NbRhPb [F-43m]; hybrid DFT (HSE06) (remark: doubtful: it includes the strain energy of another functional's geometry); ΔE_f: -0.4 eV/atom
Al2S2Se [Cc]; DFT (r2SCAN) (remark: doubtful: two programs disagree under PBEsol); ⟨d_NN⟩: 2.251 Å; a-axis lattice constant: 11.41 Å; ⟨d_NN⟩ (Al site, 4-fold coordination): 2.318 Å
Sn2Ge5Si [P3m1], uniaxially strained by -1.5% along [0001]; AM05; atomic volume: 25 Å^3/atom
antiperovskite Ca3NBi, at 2 GPa; DFT-PBEsol; a-axis lattice constant: 4.792 Å; volumetric mass density: 5.178 g/cm3; ⟨d_NN⟩: 2.595 Å; shortest N–neighbor distance in the first coordination shell: 2.396 Å; longest N bond length in the first coordination shell: 2.396 Å; dilatation ΔV/V: -3.117 %; vs lab value: Ca3NBi (Pm-3m) at ambient pressure: a = 4.888 Å (diffraction)
AlGaN2 [Pmn21]; PET-OMat-S (machine-learned potential); atomic volume: 11 Å^3/atom
K2MnCl4Br2 [I4/mmm]; r²SCAN+rVV10 (remark: doubtful: it includes the strain energy of another functional's geometry); ΔE_f: -1.7 eV/atom
Mg3Zn4S5Se2 [R3m]; SCAN+rVV10 (remark: doubtful: the cell isn't fully relaxed); calculated energy gap: 2.4 eV
SrTeO4 [R-3m]; DFT (r2SCAN); calculated energy gap: 0.8 eV